r²SCAN+rVV10 run on C₁₀H₄N₄S₄ (space group P2₁/c), at a pressure of 2 GPa finished: atomic volume = 11.5 Å3/atom; vs observed: C10H4N4S4 (P21/c) at ambient pressure: volume 13.06 Å³/atom (291 K, diffraction)
MACE-MPA-0 (machine-learned potential) run on Cr₂Pt₉Cu (space group I4/mmm), ordered I4/mmm structure with 67% unlike-atom pairs finished: atomic volume = 15.0 Å3/atom
r²SCAN+D3(BJ) run on C₂₄H₁₆N₂ (space group P2₁/c) finished: atomic volume = 9.1 Å3/atom; vs observed: volume 9.37 Å³/atom (113 K, diffraction)
PET-MAD-S 1.6 (machine-learned potential) run on ordered TaW₀.₈Mo₀.₂ (space group P4/mmm), under uniaxial strain of +3% in the [110] direction finished: atomic volume = 17.0 Å3/atom
DFT-PBEsol run on ScAu₆Zn (space group C2/m), P4/mmm ordering finished: atomic volume = 16.9 Å3/atom
DFT-r2SCAN run on ordered In₁.₂₅Al₀.₇₅NSb (space group R3m) finished: atomic volume = 21.1 Å3/atom
DFT-r2SCAN run on AgAl2S3I (space group Cm) finished: atomic volume = 24.6 Å3/atom
DFT-PBEsol run on Zr₃FeCu (space group Fmmm) finished: atomic volume = 17.9 Å3/atom
DFT-r2SCAN run on ordered Cd₀.₂₅Zn₀.₇₅Te (space group P-4m2) finished: atomic volume = 30.2 Å3/atom
optB88-vdW run on YAu (space group Cmcm) finished: atomic volume = 23.9 Å3/atom; vs observed: YAu (Pm-3m): volume 22.54 Å³/atom (diffraction)
rev-vdW-DF2 run on trigonal Se (space group P3121), +3% uniaxial strain along [11-20] finished: atomic volume = 25.6 Å3/atom; vs observed: unstrained Se (P3121): volume 27.26 Å³/atom (diffraction)
rev-vdW-DF2 run on Sc₃InTe₆ (space group R3m) finished: atomic volume = 30.2 Å3/atom
MS-PBEl run on VPtGe (space group P2₁/m) finished: atomic volume = 14.4 Å3/atom
DFT-PBEsol run on InGa₅AsSb₅ (space group P3m1) finished: atomic volume = 28.5 Å3/atom
DFT (LDA) run on ZrRhPdPt (space group Pmmm) finished: atomic volume = 15.1 Å3/atom
DFT-PBEsol run on ordered Zr₃Mo₀.₅W₀.₅N₆ (space group Cm), under uniaxial strain of +1% in the [010] direction finished: atomic volume = 12.3 Å3/atom